Simulation summary

Within r2SCANh, SrV4O9 (space group P4/n) is found to have a theoretical minimum vertical gap between the valence and conduction bands of 3.17 eV, a calculated density of 3.91 g cm⁻³ and an energy relative to the most stable decomposition products of 4 meV/atom.

LuCrO3 (space group Pnma) was studied in HSE06, where its theoretical minimum vertical gap between the valence and conduction bands equals 4.53 eV, its calculated density equals 8.60 g cm⁻³ and its energy relative to the most stable decomposition products equals -27 meV/atom.

TbCrTeO6 (space group P-31c) was studied in r2SCAN+U (remark: 4f levels left out), where its theoretical minimum vertical gap between the valence and conduction bands equals 3.35 eV and its theoretical Eg (with SOC) equals 3.20 eV.

Gd₄O₄Se₃ (space group No. 38) was studied in HSE06, where its theoretical minimum vertical gap between the valence and conduction bands equals 2.07 eV and its theoretical Eg (with SOC) equals 2.04 eV. Experimentally, Gd4O4Se3 (C2/m) has a band gap of 1.46 eV (powder, diffuse reflectance).

double perovskite Sr₂CdWO₆ (space group No. 14) was studied in HSE06, where its theoretical minimum vertical gap between the valence and conduction bands equals 4.76 eV and its theoretical Eg (with SOC) equals 4.56 eV.

orthorhombic La₂CoO₄ (space group No. 64) was studied in PBE0, where its theoretical minimum vertical gap between the valence and conduction bands equals 4.25 eV, its calculated density equals 6.87 g cm⁻³ and its energy relative to the most stable decomposition products equals 38 meV/atom.

Within HSE06, HgP (space group No. 12) is found to have a theoretical minimum vertical gap between the valence and conduction bands of 1.27 eV and a theoretical Eg (with SOC) of 0.46 eV.

Within HSE06, Na₂GeTeO₆ (space group No. 163) is found to have a theoretical minimum vertical gap between the valence and conduction bands of 4.94 eV and a theoretical Eg (with SOC) of 4.87 eV.

SmInO₃ (space group No. 62) was studied in HSE06 (remark: 4f levels left out), where its theoretical minimum vertical gap between the valence and conduction bands equals 4.25 eV and its theoretical Eg (with SOC) equals 4.24 eV. Experiment gives SmInO3 (Pnma) a band gap of 4.12 eV (orthorhombic perovskite, ceramic, diffuse reflectance spectroscopy).

CuCrP₂S₆ (space group No. 15) was studied in HSE06, where its theoretical minimum vertical gap between the valence and conduction bands equals 1.89 eV.

Bi₁₆O₁₆(BO₂F)(SO₃)₇ (space group No. 1) (spin-unpolarized) was studied in HSE06, where its theoretical minimum vertical gap between the valence and conduction bands equals 3.80 eV and its calculated density equals 7.51 g cm⁻³.

Within HSE06, InTeS (space group No. 14) is found to have a theoretical minimum vertical gap between the valence and conduction bands of 1.15 eV and a theoretical Eg (with SOC) of 1.11 eV.

SrY2O4 (space group Pnma) was studied in HSE06, where its theoretical minimum vertical gap between the valence and conduction bands equals 5.33 eV, its theoretical Eg (with SOC) equals 5.33 eV, its calculated density equals 5.36 g cm⁻³ and its energy relative to the most stable decomposition products equals 1 meV/atom. Experiment gives it a band gap of 6.1 eV (vacuum-ultraviolet reflectance) and a density of 5.28 g/cm³ (polycrystal, 298 K, 98.8% dense, geometric measurement).

Within HSE06, spinel Co₂GeO₄ is found to have a theoretical minimum vertical gap between the valence and conduction bands of 3.45 eV, a calculated density of 5.86 g cm⁻³ and an energy relative to the most stable decomposition products of -17 meV/atom. Experiment gives it an optical gap of 3.16 eV (at an unstated temperature, by diffuse reflectance spectroscopy).

Within r2SCANh, Sr6SnO8 (space group Fm-3m) is found to have a theoretical minimum vertical gap between the valence and conduction bands of 3.84 eV, a calculated density of 4.96 g cm⁻³ and an energy relative to the most stable decomposition products of 31 meV/atom.

Within HSE06, CaLa₂TiO₆ (space group No. 14) is found to have a theoretical minimum vertical gap between the valence and conduction bands of 5.09 eV, a calculated density of 5.68 g cm⁻³ and an energy relative to the most stable decomposition products of 23 meV/atom.

Within HSE06, MgSn₂O₃ (space group No. 62) is found to have a theoretical minimum vertical gap between the valence and conduction bands of 2.04 eV and a theoretical Eg (with SOC) of 1.61 eV.

Y₂Ti₂O₅S₂ (space group No. 139) was studied in HSE06, where its theoretical minimum vertical gap between the valence and conduction bands equals 1.97 eV and its theoretical Eg (with SOC) equals 1.92 eV. Experiment gives it a band gap of 1.9 eV.

Within HSE06+D3, InSbO₄ (space group No. 65) is found to have a theoretical minimum vertical gap between the valence and conduction bands of 2.78 eV, a theoretical Eg (with SOC) of 2.79 eV, a calculated density of 6.93 g cm⁻³ and an energy relative to the most stable decomposition products of 25 meV/atom. Experiment gives InSbO4 (tetragonal, P42/mnm) a density of 6.89 g/cm³ (calculated from lattice parameters).

Within HSE06, ScV₃O₉ (space group No. 11) is found to have a theoretical minimum vertical gap between the valence and conduction bands of 1.92 eV.

Pb3V2O8 (space group R-3m) was studied in r2SCAN, where its theoretical minimum vertical gap between the valence and conduction bands equals 3.43 eV.

KTe₂F₉ (space group No. 2) was studied in HSE06, where its theoretical minimum vertical gap between the valence and conduction bands equals 6.17 eV and its theoretical Eg (with SOC) equals 6.06 eV.

Ca₂Mg(BO₃)₂ (space group No. 12) was studied in HSE06, where its theoretical minimum vertical gap between the valence and conduction bands equals 6.27 eV, its calculated density equals 3.23 g cm⁻³ and its energy relative to the most stable decomposition products equals 16 meV/atom.

Ag2ZrTe3 (space group C2/m) was studied in HSE06, where its theoretical minimum vertical gap between the valence and conduction bands equals 1.08 eV and its theoretical Eg (with SOC) equals 0.77 eV.

Within HSE06, Si₂BP (space group No. 122) is found to have a theoretical minimum vertical gap between the valence and conduction bands of 0.95 eV.

Within HSE06, Cu₂ZnSnSe₂S₂ (space group No. 5) is found to have a theoretical minimum vertical gap between the valence and conduction bands of 0.89 eV and a theoretical Eg (with SOC) of 0.85 eV.

Within HSE06, ordered Hg₀.₂₅Zn₀.₇₅Se (space group No. 215) is found to have a theoretical minimum vertical gap between the valence and conduction bands of 1.61 eV and a theoretical Eg (with SOC) of 1.47 eV.

MnTiO₃-I was studied in r2SCAN0, where its theoretical minimum vertical gap between the valence and conduction bands equals 4.92 eV, its calculated density equals 4.68 g cm⁻³ and its energy relative to the most stable decomposition products equals -33 meV/atom. Experiment gives it a density of 4.605 g/cm³ (pyrophanite, X-ray density).

Within HSE06, Pb2GeS4 (space group P21/c) is found to have a theoretical minimum vertical gap between the valence and conduction bands of 2.95 eV and a theoretical Eg (with SOC) of 2.49 eV. Experiment gives it a band gap of 2.29 eV (α, monoclinic).

Within HSE06, Na2HfSi2O7 (space group P-1) is found to have a theoretical minimum vertical gap between the valence and conduction bands of 6.63 eV.

RbAlO₂ (space group No. 61) was studied in HSE06, where its theoretical minimum vertical gap between the valence and conduction bands equals 5.73 eV and its theoretical Eg (with SOC) equals 5.70 eV.

Sr2BN2F (space group Pnma) was studied in HSE06, where its theoretical minimum vertical gap between the valence and conduction bands equals 3.74 eV and its theoretical Eg (with SOC) equals 3.74 eV.